First-principles data

| Compound | Space group | Case | experiment | Functional | Result |
|---|---|---|---|---|---|
| scandium lead tantalum oxide (ScPb$_{2}$TaO$_{6}$) | No. 25 | -3% uniaxial deformation along [100] | - | DFT (r2SCAN) | hole mass (harmonic mean over directions) 0.533 m_e; energy relative to the unstrained cell 8.540 meV/atom; uniaxial stress, positive in tension -6.197 GPa |
| In4TeSeS2 | R3m | - | - | PBE+D3(BJ) | volume 28.9 Å³ per atom |
| aluminum antimonide (AlSb) | - | - | shear modulus = 31.1 GPa (zincblende, isotropic polycrystal average), Young's modulus = 83 GPa (polycrystal, 298 K), C11 = 89.4 GPa (cubic ZnS structure), C12 = 44.27 GPa (single crystal, 300 K), C44 = 41 GPa | DFT-PBE | shear modulus (Hill average) 28.95 GPa; Young's modulus (Hill average) 72.64 GPa; elastic constant C11 76.54 GPa; elastic constant C12 35.73 GPa; elastic constant C44 36.59 GPa |
| Ru2Ir2Co | R3m | +3% uniaxial strain along [0001] | - | DFT-PBEsol | net magnetic moment 0.29 μB per atom |
| cobalt tin hydride (CoSnH$_{3}$) | No. 63 | under uniaxial strain of +3% in the [001] direction, other dimensions fixed | - | PBE+D3(BJ) | mean distance to the nearest neighbour 1.480 Å; shortest distance from H to its first shell of neighbours 0.917 Å; longest distance from H to its first shell of neighbours 1.626 Å |
| Sr2NiTaO6 | Fm-3m | - | - | DFT (r2SCAN) | largest spin moment on one atom 1.110 μB |
| monoclinic MnSb$_{2}$S$_{4}$ | No. 12 | (001) in-plane biaxial strain of -1.5% | MnSb2S4 (C2/m): a = 12.747, b = 3.799, c = 15.106 Å (single crystal, single-crystal X-ray diffraction, on the paper's own axes); unstrained MnSb2S4 (Pnma): density = 4.512 g/cm³ (single crystal, 295 K, X-ray density, single-crystal X-ray diffraction) | r²SCAN+rVV10 | lattice constant a 12.38 Å; lattice constant b 3.744 Å; lattice constant c 15.30 Å; density 4.354 g/cm³; mean distance to the nearest neighbour 2.515 Å; shortest distance from Mn to its first shell of neighbours 2.507 Å |
| Pt$_{3}$Cu intermetallic | No. 47 | +1.2% uniaxial deformation along [001] | - | DFT-PBE | lattice constant a 2.761 Å; lattice constant b 3.877 Å; lattice constant c 5.549 Å; density 18.14 g/cm³; mean distance to the nearest neighbour 2.723 Å; shortest distance from Pt to its first shell of neighbours 2.697 Å |
| scandium indium nitride (ScInN$_{2}$) | No. 129 | - | - | DFT (r2SCAN) | volume 12.0 Å³ per atom |
| hafnium tin oxide (HfSnO$_{4}$) | No. 166 | - | - | DFT (r2SCAN) | volume 10.8 Å³ per atom |
| Fe$_{2}$Co$_{3}$Pt$_{3}$ intermetallic | No. 115 | (001) in-plane biaxial strain of +1.6% | - | DFT-PBEsol | net magnetic moment 1.52 μB per atom |
| quartz (SiO$_{2}$) | No. 152 | - | band gap = 8.6 eV (XPS valence edge plus core-level electron energy loss onset) | revPBE | calculated band gap 5.98 eV |